Simulation summary

Zn3As2O6 (P21/c) by DFT (PBEsol) (remark: doubtful) => mh* (harmonic average over directions) 2.875 m_0
Pb4Sn3S5Se2 (Cm), neutral S-on-Pb antisite (site 1 of 4), 42-atom cell by hybrid DFT (HSE06) => calculated gap between the highest occupied and lowest unoccupied levels 0.000 eV
MgTi2Nb (P4/mmm), (110) surface, 7.0 Å film by optB88-vdW => electron work function 4.35 eV
Ca5Mg4Y (P4/mmm), (110) surface, 10.9 Å film by DFT (LDA) => calculated energy gap 0.00 eV
layered perovskite distrontium ruthenate (I4/mmm), P on the Ru site (PRu), 1/5 substitution by HSE12 (remark: doubtful: the average over energy may be far from the value at the Fermi level itself, and can even change the other way) => D(E) averaged from about 0.4 eV below to about 0.4 eV above EF 0.110 states/eV per atom
Sc6Sn2O (P-3m1), neutral H interstitial, 27-atom cell by DFT (PBEsol) => D(E) averaged from about 0.4 eV below to about 0.4 eV above EF 1.065 states/eV per atom
ordered Ag2S0.5Se0.5 (P4mm), Co on the Ag site (CoAg), 1/16 substitution by DFT (r2SCAN) => lattice parameter a 5.802 Å, lattice parameter c 4.115 Å, avg. dopant–NN distance (6 neighbors) 2.634 Å, ΔV/V (per-atom volumes) -2.038 %
SrCuMnSe3 (P2_1/m), (010) surface plane, 7.8 Å thick film by DFT (r2SCAN) => D(E) averaged from about 0.2 eV below to about 0.2 eV above EF 0.283 states/eV per atom, spin polarisation in the vicinity of the Fermi level 99.59 %, maximum atom-resolved spin moment 4.064 μ_B
Ga4PAsSb2 (Amm2) by DFT (r2SCAN) => lattice parameter a 4.134 Å, length of lattice vector b 8.265 Å, lattice parameter c 11.71 Å
Y3ScSb3Te (Amm2) by hybrid DFT (HSE06) (remark: doubtful: it includes the strain energy of another functional's geometry) => E_f -1.40 eV atom⁻¹
PdSeI2 (P21/m) by r2SCAN+D3(BJ) => lattice parameter a 6.780 Å, length of lattice vector b 3.849 Å, lattice parameter c 9.214 Å, calculated density 6.448 g cm⁻³, average distance from each atom to its closest neighbor 2.680 Å, avg. distance from Se to its 3 NNs 2.537 Å
Nb2Fe3Co (R-3m) by PBEsol+DMFT => maximum long-time d-shell magnetic moment in the paramagnetic phase 0.641 μ_B, largest unscreened (instantaneous) d-shell local moment 1.907 μ_B
BiSbTe3 (Pmn2_1) by PET-MAD-S 1.6+D3(BJ) (machine-learned potential) (remark: without LO-TO splitting) => ω_max(Γ) 171 cm^-1 [experiment: BiSbTe3 (alloy, R-3m): highest zone-centre phonon = 155.5 cm⁻¹ (Raman)]
ZrPtGe (Pnma) by PET-OMat-S (machine-learned potential) => E_f -0.99 eV atom⁻¹
Mg3Pt2Au (P4/mmm), neutral Mg-on-Au antisite (MgAu), 54 atoms per supercell, pure elements as reference by hybrid DFT (HSE06) (remark: doubtful: it includes the strain energy of another functional's geometry) => ΔEf 0.83 eV
Pt12Co2Ni (I4/m) by EAM (force field) => Debye temperature ΘD from the average sound velocity 273.4 K
Hf5In2, (100) film, about 13 Å thick ({211} on the underlying cubic axes), with Sc for the outermost Hf by HSEsol+SOC => electron work function 3.32 eV
Sr3Ni4Ge4 (I-43m), neutral Ge-on-Ni antisite (GeNi), 33 atoms per supercell, pure elements as reference by hybrid DFT (HSE06) (remark: doubtful: it includes the strain energy of another functional's geometry) => ΔEf 0.51 eV
ScZrSe3 (P-6c2) by hybrid DFT (HSE06) => E_f -1.70 eV atom⁻¹
La2ScIr4Ga3 (C222), Sr on the La site (SrLa), 1/6 substitution by hybrid DFT (HSE06) => D(E) averaged from about 0.4 eV below to about 0.4 eV above EF 0.407 states/eV per atom
RhMn3Te8 (R-3m), sheet, 1 layer by DFT (PBEsol) (remark: doubtful) => spin polarisation in the vicinity of the Fermi level 30.81 %
Ta4GaTe4S4 (F-43m) by DFT (PBEsol) => D(E) averaged from about 0.4 eV below to about 0.4 eV above EF 0.600 states/eV per atom
Mo3GaSe3 (P6_3/m), Pb on the Ga site (PbGa), 1/4 substitution by DFT (r2SCAN) => lattice parameter a 8.781 Å, lattice parameter c 4.492 Å, avg. dopant–NN distance (12 neighbors) 3.404 Å, ΔV/V (per-atom volumes) -0.032 %
ordered Ga0.6Al0.4As (I-4m2), (100) surface plane, 4.0 Å thick film by SevenNet-l3i5 (machine-learned potential) => surface energy 0.49 J m-2
TiGeN2O (Cc), Ga substituting for Ge, 1 in 6 by hybrid DFT (HSE06) => energy of substitution 1.44 eV
FrRbCu2Te2 (Cm), (010) surface plane, 4.3 Å thick film by DFT (PBEsol) => surface energy 0.44 J m-2
Cr3Al4 (I4/mmm), (100) surface plane, 6.0 Å thick film by DFT (PBEsol) => average distance from each atom to its closest neighbor 2.437 Å, extent of the slab's atomic coordinates along the surface normal 5.144 Å
Mn2Fe2Co (I4/mmm), neutral Co-on-Fe antisite (CoFe), 25 atoms per supercell, pure elements as reference by DFT (PBEsol) (remark: doubtful: the cells may be in different spin or electronic states, so their differences needn't come from the stated change) => ΔEf 0.17 eV
TaWV2S8 (P-6m2), P substituting for S (site 4 of 4), 1 in 24 by r2SCAN+D3(BJ) => D(E) averaged from about 0.4 eV below to about 0.4 eV above EF 0.315 states/eV per atom, spin polarisation in the vicinity of the Fermi level -14.67 %, net μ_spin per cell 8.038 μ_B, maximum atom-resolved spin moment 1.097 μ_B
ordered Ta0.5Nb0.5N (P-3m1) by DFT (PBEsol) => D(E) averaged from about 0.4 eV below to about 0.4 eV above EF 0.278 states/eV per atom
lithium thiogallate (LiGaS2) (I-42d) by PET-MAD-S 1.6 (machine-learned potential) => B0 46 GPa
SrB2C2 (I4/mcm) by r2SCAN+rVV10 => mh* (harmonic average over directions) 0.521 m_0